Simulation summary

HSE06 predicts that La$_{6}$NO$_{5}$ (0 1 0) [C2/m] (10.9 Å film) has a calculated band gap of 0.00 eV.

SCAN+rVV10 predicts that a neutral Sn vacancy in La2Y2Sn2O [I4/mmm] (35-atom cell, from the pure elements) (remark: doubtful: it includes the strain energy of another functional's geometry) has a ΔE$_{f}$ of 3.78 eV.

r2SCAN predicts that InAgAu [P4/nmm] has a heat of formation of -0.11 eV per atom.

LDA gives Co$_{3}$Fe$_{4}$ (0001) [R-3m] (17.0 Å film) a magnetization M of 2.25 Bohr magnetons per atom.

PBEsol predicts that a neutral Ge vacancy (site 2 of 7) in SnGe13 [Imm2] (28-atom cell) has a DOS near E$_{F}$ (about ±0.4 eV) of 0.186 states/eV per atom.

r2SCAN gives a (110)-cut slab of RuBa$_{2}$NaO$_{6}$ (about 12 Å thick, with S for the outermost O) a work function of 5.05 eV.

PBEsol gives rock-salt HoSb a cell volume per atom of 28.8 Å3/atom. When HoSb (Fm-3m) is measured, the volume is 28.79 Å³/atom (diffraction).

r2SCAN+D3(BJ) predicts that a 2D form of PoSbBr [P3m1] (1 layer) (remark: doubtful) has an IP of 6.52 eV.

PBEsol predicts that a (110)-cut slab of ZnRhHf$_{2}$ (about 9 Å thick, with Cu for the outermost Rh) has a work function of 4.27 eV.

HSE03 gives Sn$_{2}$In$_{3}$PdCa$_{3}$ (10-10) [P-62m] (13.1 Å film) (remark: doubtful) a DOS near E$_{F}$ (about ±0.2 eV) of 0.440 states/eV per atom.

HSE06+D3(BJ) gives a neutral Ta self-interstitial in WNb$_{2}$TaSe$_{8}$ [Pmm2] (24-atom cell) a DOS near E$_{F}$ (about ±0.4 eV) of 0.234 states/eV per atom.

HSE06 predicts that Cu$_{3}$PdLa$_{3}$ [C2] has a DOS near E$_{F}$ (about ±0.4 eV) of 0.669 states/eV per atom.

EAM (force field) predicts that CoFe$_{3}$Ta$_{2}$ [P6$_{3}$/mmc] has a G$_{Hill}$ of 81.40 GPa, a Young's modulus (Voigt–Reuss–Hill average) of 216.6 GPa, a second-order elastic constant C$_{11}$ of 321.5 GPa, a second-order elastic constant C$_{12}$ of 149.8 GPa, a second-order elastic constant C$_{13}$ of 158.2 GPa and a second-order elastic constant C$_{33}$ of 342.6 GPa.

rVV10 gives a 2D form of InGeTe$_{3}$ [R-3] (1 layer) a conduction band minimum below the vacuum level of 4.66 eV.

PBEsol predicts that a neutral vacancy on the Mg sublattice in ordered Rb$_{0.5}$Na$_{0.5}$MgBi [P4mm] (24-atom cell) (remark: doubtful) has a net spin magnetisation per cell of 0.225 μB and a maximum atom-resolved spin moment of 0.029 μB.

PBEsol gives Hf2NbVN4 [Cm] a DOS near E$_{F}$ (about ±0.4 eV) of 0.297 states/eV per atom.

r2SCAN gives neutral Pt on the Pd site (site 1 of 3) in Pd$_{5}$Pt$_{3}$ [R-3m] (32-atom cell) an average outward movement of the atoms coordinating the defect site of 0.000 angstrom and a maximum host-atom displacement of 0.004 angstrom.

PBEsol gives AlGa$_{2}$BAs$_{4}$ [R3m] (remark: doubtful: the gap is so narrow that the bands may be crossed or inverted) a calculated band gap of 0.13 eV.

r2SCAN+rVV10 gives S substituting for Br in WOBr2I2 [C2/m] (16.7% S) a length of lattice vector a of 13.27 angstrom, a b of 3.740 angstrom, a unit-cell parameter c of 9.120 angstrom, a mean separation between the doped site and its nearest neighbour (NN) of 2.134 angstrom and a relative change in volume per atom of -0.125 %.

r2SCAN+rVV10 gives Co3Pt2Al [P4/mmm] a magnetization M of 0.96 Bohr magnetons per atom.

PBEsol predicts that Mn$_{6}$ZrGe$_{6}$ (10-11) [P6/mmm] (7.7 Å film) has an E$_{surf}$ of 1.85 J/m².

PET-OMat-S (machine-learned potential) gives In$_{4}$Ag$_{2}$RhBa [R-3m] a cell volume per atom of 25.1 Å3/atom.

PBEsol predicts that RhLaMgGe$_{2}$ [I-4m2] has a second-order elastic constant C$_{33}$ of 177.4 GPa, a second-order elastic constant C$_{44}$ of 68.54 GPa, a ν$_{VRH}$ of 0.269, a polycrystalline longitudinal sound velocity of 5.002 km/s, a shear sound speed (polycrystalline) of 2.812 km/s and a θ$_{D}$ from elastic constants of 347.3 K.

HSE06 predicts that PdPtSi$_{4}$ (11-20) [R-3m] (8.2 Å film) (remark: doubtful: it includes the strain energy of another functional's geometry) has an E$_{surf}$ of 0.89 J/m².